{"compound": "rhombohedral Li2TiMoO6 (lithium titanium molybdenum oxide)", "space_group": "R3", "method": "PW91", "calculated width of the largest electronic gap close to E_F [eV]": 2.576, "calculated energy separation between the highest filled and lowest empty states [eV]": 2.576}
{"compound": "α-caesium chloride", "method": "HSE06@PBE", "calculated width of the largest electronic gap close to E_F [eV]": 6.652, "calculated energy separation between the highest filled and lowest empty states [eV]": 6.652, "expt.": "band gap 8.2 eV"}
{"compound": "15R-zinc(II) sulfide", "system": "Al incorporated on the Zn sublattice (site 4 of 5), sublattice concentration 1/20", "method": "DFT (PBEsol)", "calculated width of the largest electronic gap close to E_F [eV]": 2.031, "calculated energy separation between the highest filled and lowest empty states [eV]": 0.000, "expt.": "undoped ZnS (β (cubic)): band gap 3.6 eV (direct)"}
{"compound": "cubic ordered Mg0.25Zn0.75O", "space_group": "Pm-3m", "system": "neutral Mg-on-Zn antisite, calculated in a cell of 32 atoms", "method": "DFT (PBE)", "calculated width of the largest electronic gap close to E_F [eV]": 1.182, "calculated energy separation between the highest filled and lowest empty states [eV]": 1.182, "expt.": "Mg0.25Zn0.75O (alloy, P63mc): band gap 3.83 eV (film, optical absorption)"}
{"compound": "HfSnS4", "space_group": "P-3m1", "system": "Nb substituting for Hf, 1 in 4", "method": "LDA (VWN)", "remark": "doubtful: the moment doesn't fit the electron count, so bands are partly filled on this k-mesh", "calculated width of the largest electronic gap close to E_F [eV]": 0.513, "calculated energy separation between the highest filled and lowest empty states [eV]": 0.000}
{"compound": "tetragonal ordered In0.5Ga0.25Al0.25P", "space_group": "P-42m", "method": "DFT (PBE)", "calculated width of the largest electronic gap close to E_F [eV]": 1.150, "calculated energy separation between the highest filled and lowest empty states [eV]": 1.150, "expt.": "In0.5Ga0.25Al0.25P (alloy, F-43m): band gap 2.25 eV (disordered alloy, at direct-indirect crossover composition)"}
{"compound": "wurtzite gallium mononitride", "system": "Al incorporated on the Ga sublattice, sublattice concentration 1/18", "method": "DFT (PBEsol)", "calculated width of the largest electronic gap close to E_F [eV]": 2.007, "calculated energy separation between the highest filled and lowest empty states [eV]": 2.007, "expt.": "undoped GaN (P63mc): band gap 3.4 eV (bulk)"}
{"compound": "monoclinic ordered InP0.2As0.8", "space_group": "Cm", "system": "neutral H interstitial, calculated in a cell of 30 atoms", "method": "DFT (r2SCAN)", "calculated width of the largest electronic gap close to E_F [eV]": 0.201, "calculated energy separation between the highest filled and lowest empty states [eV]": 0.000}